First-principles data

Cd2Au (I4/mcm) was studied in PET-MAD-S 1.6 (machine-learned potential), where its mean atomic volume equals 21 Å³ per atom. Cs2KLiCl4 (P4mm) was studied in PET-OMat-S (machine-learned potential), where its Hill-averaged shear modulus GH equals 3.84 GPa, its Young's modulus E in the Hill approximation equals 10.35 GPa, its c11 equals 18.15 GPa, its c12 equals 14.28 GPa, its c13 equals 8.08 GPa and its c33 equals 11.22 GPa. WMoS2Se2 (P3m1) was studied in r2SCAN, where its theoretical band gap equals 0.8 eV. When WMoS2Se2 (alloy, P63/mmc) is measured, the optical gap is 1.74 eV (nanostructure, UV-Vis absorbance). wurtzite AlAs (P63mc) (+1.5% biaxial strain in the (0001) plane) was studied in SevenNet-0 (machine-learned potential), where its strain energy per atom equals 4.476 meV atom⁻¹ and its mean in-plane normal stress in the tension-positive convention equals 1.977 GPa. delta-HAlO2 (Pmn2_1) was studied in mBJ, where its theoretical direct gap Eg,dir equals 7.863 eV. Within LDA, Fe4As (Pm-3m) (remark: doubtful: the cell is unstable against strain in DFT) is found to have a c11 of 313.5 GPa, a c12 of 36.25 GPa and a c44 of -33.36 GPa. MoCo2NiSi8 (R3m) was studied in SevenNet-l3i5 (machine-learned potential), where its mean atomic volume equals 14 Å³ per atom. Within PBE, Na3H6TaO7 (R3) (+1.6% (0001) biaxial strain) is found to have an electron effective mass m* of 0.55 mₑ.